Band gap: theory against experiment

### Sr2CuScO3Se (P4/nmm)
| source | value | notes |
|---|---|---|
| experiment | 2.95 eV | powder, diffuse reflectance |
| DFT-r2SCAN | 2.03 eV | calculated |
| DFT-HSE06 | 2.78 eV | calculated |

### KLa2CuS6 (C2/c)
| source | value | notes |
|---|---|---|
| experiment | 2.4 eV | powder, 295 K, diffuse reflectance |
| DFT-r2SCAN | 1.54 eV | calculated |
| DFT-HSE06 | 2.35 eV | calculated |
| r2SCAN+rVV10 | 1.46 eV | calculated |

### Sc6NiTe2 (P-62m)
| source | value | notes |
|---|---|---|
| experiment | 0 eV | a metal, no gap |
| DFT-r2SCAN | 0.00 eV | calculated |
| LAK | 0.00 eV | calculated |
| DFT (LDA) | 0.00 eV | calculated |

### UFe2Ge2 (I4/mmm)
| source | value | notes |
|---|---|---|
| experiment | 0 eV | ThCr2Si2 type, a metal, no gap |
| DFT-PBEsol | 0.00 eV | calculated |
| DFT-r2SCAN | 0.00 eV | calculated |
| DFT (LDA) | 0.00 eV | calculated |

### LaMnO3 (Pnma)
| source | value | notes |
|---|---|---|
| experiment | 1.1 eV | perovskite, optical measurements |
| experiment | 1.5 eV | Jahn-Teller distorted perovskite, single crystal, reflectance with Kramers-Kronig analysis |
| DFT-HSE06 | 2.69 eV | calculated |
| DFT-PBEsol | 0.00 eV | calculated |
| DFT-r2SCAN | 0.00 eV | calculated |

### Sc3FeC4 (Immm)
| source | value | notes |
|---|---|---|
| experiment | 0 eV | a metal, no gap |
| DFT-PBEsol | 0.00 eV | calculated |
| DFT (LDA) | 0.00 eV | calculated |
| DFT-PBE | 0.00 eV | calculated |

### BaCu2S2 (Pnma)
| source | value | notes |
|---|---|---|
| experiment | 2.3 eV | α |
| DFT-PBEsol | 0.96 eV | calculated |
| DFT-r2SCAN | 1.33 eV | calculated |
| DFT-HSE06 | 2.07 eV | calculated |

### anatase TiO2 (I41/amd)
| source | value | notes |
|---|---|---|
| experiment | 3.2 eV | anatase |
| experiment | 3.23 eV | anatase |
| GW (G0W0 from HSE06) | 4.03 eV | calculated |
| DFT-r2SCAN | 2.53 eV | calculated |
| GW (G0W0 from PBE) | 3.58 eV | calculated |